We ran PBEsol+D3(BJ) on an As substitutional on Se (site 2 of 2) in Cd<sub>4</sub>SSe<sub>2</sub>Te in Pm, monoclinic (biaxial ε<sub>∥</sub> = +2.25% in (010) ∥ {11-20}_hex of the parent lattice, 12.5% As-doped) and found that its calculated largest E<sub>g</sub> near the Fermi energy is 0.242 eV and its calculated HOMO-LUMO energy gap ΔE<sub>HL</sub> is 0.000 eV.

When C<sub>3</sub>Si<sub>2</sub>Sn in P3m1, trigonal is calculated with PW91, the calculated largest E<sub>g</sub> near the Fermi energy is 0.700 eV and the calculated HOMO-LUMO energy gap ΔE<sub>HL</sub> is 0.700 eV.

We ran PBE on a Ca substitutional on Sr in cubic F<sub>2</sub>Sr (site fraction 1/8) and found that its calculated largest E<sub>g</sub> near the Fermi energy is 7.017 eV and its calculated HOMO-LUMO energy gap ΔE<sub>HL</sub> is 7.017 eV.

When a N substitutional on O (site 1 of 8) in HfO<sub>8</sub>Ti<sub>3</sub> in Cm, monoclinic (site fraction 1/24) is calculated with HSE06 (remark: doubtful), the calculated largest E<sub>g</sub> near the Fermi energy is 2.117 eV.

We ran SCAN on GeO<sub>8</sub>Si<sub>2</sub>Sn in Cmmm, orthorhombic and found that its calculated largest E<sub>g</sub> near the Fermi energy is 2.823 eV and its calculated HOMO-LUMO energy gap ΔE<sub>HL</sub> is 2.823 eV.

When a Cl substitutional on O in calcite (CCaO<sub>3</sub>) (site fraction 1/24) is calculated with HSE06@PBE (remark: doubtful), the calculated largest E<sub>g</sub> near the Fermi energy is 2.998 eV.

When InO<sub>4</sub>ScZn in R3m, rhombohedral is calculated with r²SCAN+D3(BJ)-ATM, the calculated largest E<sub>g</sub> near the Fermi energy is 2.346 eV and the calculated HOMO-LUMO energy gap ΔE<sub>HL</sub> is 2.346 eV.

When a neutral vacant N site (site 6 of 8) in Ge<sub>3</sub>N<sub>8</sub>Si<sub>3</sub> in Pm, monoclinic (simulation box of 28 atoms) is calculated with PBE, the calculated largest E<sub>g</sub> near the Fermi energy is 1.168 eV and the calculated HOMO-LUMO energy gap ΔE<sub>HL</sub> is 0.000 eV.

In the lab, undoped La2O7Ti2 (monoclinic perovskite, P21) shows a band gap of 3.8 eV. We ran PBEsol on an In substitutional on Ti (site 2 of 2) in La<sub>2</sub>O<sub>7</sub>Ti<sub>2</sub> in Cmc2<sub>1</sub>, orthorhombic (site fraction 1/8) and found that its calculated largest E<sub>g</sub> near the Fermi energy is 2.482 eV and its calculated HOMO-LUMO energy gap ΔE<sub>HL</sub> is 0.324 eV.

Experiment gives undoped GaAs0.6P0.4 (alloy, F-43m) a band gap of 1.91 eV (300 K). We ran PBE0 on a neutral vacant As site (site 1 of 2) in As<sub>3</sub>Ga<sub>5</sub>P<sub>2</sub> in Cm, monoclinic (simulation box of 30 atoms) and found that its calculated largest E<sub>g</sub> near the Fermi energy is 0.893 eV and its calculated HOMO-LUMO energy gap ΔE<sub>HL</sub> is 0.000 eV.

When a neutral Se vacancy (site 1 of 3) in In3GaTeSe3 in P3m1 (32-atom cell) is calculated with HSE06@PBE, the calculated largest E<sub>g</sub> near the Fermi energy is 0.627 eV and the calculated HOMO-LUMO energy gap ΔE<sub>HL</sub> is 0.627 eV.

When Mo2SeTe3 in P3m1 is calculated with PBE0, the calculated largest E<sub>g</sub> near the Fermi energy is 1.736 eV and the calculated HOMO-LUMO energy gap ΔE<sub>HL</sub> is 1.736 eV.

When Al<sub>3</sub>Hg<sub>2</sub>InSe<sub>8</sub> in C2, monoclinic is calculated with HSE06@PBE, the calculated largest E<sub>g</sub> near the Fermi energy is 2.127 eV and the calculated HOMO-LUMO energy gap ΔE<sub>HL</sub> is 2.127 eV.

We ran LDA on a C substitutional on N (next to 1 Ga and 5 Sc) in Ga<sub>2</sub>InN<sub>6</sub>Sc<sub>3</sub> in Cm, monoclinic (site fraction 1/12) and found that its calculated largest E<sub>g</sub> near the Fermi energy is 0.904 eV and its calculated HOMO-LUMO energy gap ΔE<sub>HL</sub> is 0.000 eV.

When a Si substitutional on Zr in HfO<sub>4</sub>Zr in P-4m2, tetragonal (site fraction 1/4) is calculated with PBE0@PBE, the calculated largest E<sub>g</sub> near the Fermi energy is 6.540 eV and the calculated HOMO-LUMO energy gap ΔE<sub>HL</sub> is 6.540 eV.

As measured, undoped O2Zr (tetragonal, P42/nmc) has a band gap of 5.8 eV. When a Hf substitutional on Zr in O<sub>2</sub>Zr in P4<sub>2</sub>/nmc, tetragonal (site fraction 1/8) is calculated with HSE06@PBE, the calculated largest E<sub>g</sub> near the Fermi energy is 6.117 eV and the calculated HOMO-LUMO energy gap ΔE<sub>HL</sub> is 6.117 eV.

When PtS<sub>4</sub>Sn in Imma, orthorhombic is calculated with HSE06@PBE, the calculated largest E<sub>g</sub> near the Fermi energy is 1.557 eV and the calculated HOMO-LUMO energy gap ΔE<sub>HL</sub> is 1.557 eV.

We ran LDA on Sn substituting for Al (site 2 of 4) in Al8As7Sb in C2 (1 in 16) and found that its calculated largest E<sub>g</sub> near the Fermi energy is 1.145 eV and its calculated HOMO-LUMO energy gap ΔE<sub>HL</sub> is 0.000 eV.

Experimentally, undoped LiGaS2 (Pna21) has a band gap of 4.15 eV. We ran HSE06@PBE on a neutral S vacancy (site 1 of 2) in LiGaS2 in Pna21 (32-atom cell) and found that its calculated largest E<sub>g</sub> near the Fermi energy is 3.349 eV and its calculated HOMO-LUMO energy gap ΔE<sub>HL</sub> is 3.349 eV.

Experimentally, In0.5Ga0.5N (alloy, wurtzite, P63mc) has a band gap of 1.75 eV (film, 295 K, optical absorption). When a neutral Ga interstitial in GaInN<sub>2</sub> in R3m, rhombohedral (simulation box of 28 atoms) is calculated with PBE+D4, the calculated largest E<sub>g</sub> near the Fermi energy is 0.706 eV and the calculated HOMO-LUMO energy gap ΔE<sub>HL</sub> is 0.000 eV.

When Al substituting for Ti in TiGeO4 in Pnc2 (1 in 4) is calculated with LDA, the calculated largest E<sub>g</sub> near the Fermi energy is 2.392 eV and the calculated HOMO-LUMO energy gap ΔE<sub>HL</sub> is 0.000 eV.

When a neutral Zr-on-Ge antisite (site 2 of 2) in HfZrGe2O8 in I-4 (24-atom cell) is calculated with MS2, the calculated largest E<sub>g</sub> near the Fermi energy is 4.284 eV and the calculated HOMO-LUMO energy gap ΔE<sub>HL</sub> is 4.284 eV.

When a neutral Zr antisite on the vanadium site in F<sub>6</sub>VZr in I4/mmm, tetragonal (simulation box of 32 atoms) is calculated with r²SCAN+rVV10 (remark: doubtful), the calculated largest E<sub>g</sub> near the Fermi energy is 0.769 eV.

In the lab, Al0.25Ga0.75N (alloy) shows an optical gap of 4.2 eV (film, nanostructure, 10 K, approximate absorption edge, waveguide layer in GaN quantum dot heterostructure, photoluminescence excitation). When a neutral vacant N site (next to 4 Ga) in AlGa<sub>3</sub>N<sub>4</sub> in Amm2, orthorhombic (simulation box of 32 atoms) is calculated with HSE06 (remark: doubtful), the calculated largest E<sub>g</sub> near the Fermi energy is 2.796 eV, the net spin magnetization integrated over the cell is 0.000 μB and the largest atomic spin magnetic moment is 0.000 μB.